DFT results

crystal & symmetry & system & method & result & measured \\
\hline
Zn$_{8}$S$_{5}$Se$_{3}$ & P3m1, #156 & - & DFT (LDA) & calculated widest gap in the density of states around E$_{F}$ 1.384 eV; calculated energy gap between occupied and unoccupied states 1.384 eV & - \\
KICl2 & P21/c & neutral I vacancy (2-fold site), 32-atom cell & B3LYP & calculated widest gap in the density of states around E$_{F}$ 2.196 eV; calculated energy gap between occupied and unoccupied states 1.375 eV; total spin magnetic moment of the cell 1 μ_B; maximum local spin moment 0.347 μ_B & - \\
ZnAl2O4 & I41/amd & Sn substituting for Al, 1 in 8 & DFT-PBEsol & calculated widest gap in the density of states around E$_{F}$ 2.803 eV; calculated energy gap between occupied and unoccupied states 0.000 eV & - \\
GeHfO$_{4}$ & P6$_{3}$mc, #186 & gallium incorporated on the germanium sublattice, 1 out of 6 & DFT-PBE & calculated widest gap in the density of states around E$_{F}$ 4.300 eV; calculated energy gap between occupied and unoccupied states 0.000 eV & - \\
cubic SrTiO$_{3}$ & Pm$\bar{3}$m, #221 & tantalum incorporated on the titanium sublattice, 1 out of 8 & mBJ & calculated widest gap in the density of states around E$_{F}$ 3.053 eV; calculated energy gap between occupied and unoccupied states 0.000 eV & undoped SrTiO3 (perovskite, Pm-3m): band gap 3.25 eV (indirect) \\
Li$_{2}$AgNbS$_{4}$ & P$\bar{4}$2m, #111 & - & HSE06@PBE & calculated widest gap in the density of states around E$_{F}$ 3.241 eV; calculated energy gap between occupied and unoccupied states 3.241 eV & - \\
Mg$_{2}$SiGeO$_{6}$ & R3, #146 & indium incorporated on the silicon sublattice, 1 out of 4 & mBJ & calculated widest gap in the density of states around E$_{F}$ 5.633 eV; calculated energy gap between occupied and unoccupied states 0.000 eV & - \\
CdZnSe$_{2}$ & R3m, #160 & neutral cadmium antisite on the zinc site, biaxially strained by +2% in the (0001) plane ({111} in cubic notation), cell of 28 atoms & PBE0@PBE & calculated widest gap in the density of states around E$_{F}$ 2.485 eV; calculated energy gap between occupied and unoccupied states 2.485 eV & undoped CdZnSe2 (alloy, F-43m): band gap 2.1 eV (experimental value quoted from Adachi's 2009 compilation) \\